[PET-OMATPES (a learned potential that was trained on r²SCAN), at its own relaxed structure and not DFT's] LBO (B₃LiO₅): E_form = -2.58 eV/atom [experiment: formation enthalpy -1113.7 kcal/mol for Li2B6O10 (polycrystal, 298 K, solution calorimetry)]
[PBE] FeB-type LaSi: E_form = -0.74 eV/atom [experiment: formation enthalpy -130 kJ/mol (298 K)]
[HSEsol] BaSn5 in P6/mmm: E_form = -0.31 eV/atom
[rVV10] marcasite-type P₂Ru in Pnnm: E_form = -0.55 eV/atom
[AM05] half-Heusler PtSnTi: E_form = -0.83 eV/atom
[rVV10] δ-CsI₃Pb: E_form = -1.06 eV/atom [experiment: formation enthalpy -538.9 kJ/mol (solution calorimetry in DMSO)]
[LDA] α-Cl₉Cs₃Sb₂ in P321: E_form = -1.62 eV/atom
[rev-vdW-DF2] Cs2CO3 in P21/c: E_form = -1.86 eV/atom [experiment: formation enthalpy -1119 kJ/mol (298 K)]
[optB88-vdW] Cu₃K₃S₇Th₂ in Cmcm: E_form = -1.46 eV/atom
[PBEsol] HLiO in P4/nmm: E_form = -1.59 eV/atom [experiment: formation enthalpy -484.93 kJ/mol (298.15 K)]
[r²SCAN+D4] NaP₂S₆Yb in P-1: E_form = -0.99 eV/atom
[BLYP] B₆O in R-3m: E_form = -0.74 eV/atom